Crystal	Space group	Case	experimental value	Functional	Computed smallest direct gap [eV]
AuCuGa2O4	No. 187	at 9 GPa	-	HSE	2.707
Sc2CS	No. 156	-	-	GW (G₀W₀@PBE)	2.075
GaAl2N3	No. 21	+1% biaxial strain in the (100) plane	GaAl2N3 (alloy, P63mc): band gap 4.87 eV (film, optical transmittance and reflectance)	PBE0@PBE	5.107
AgBiSe2	P3m1	-	-	GGA-PBEsol	1.050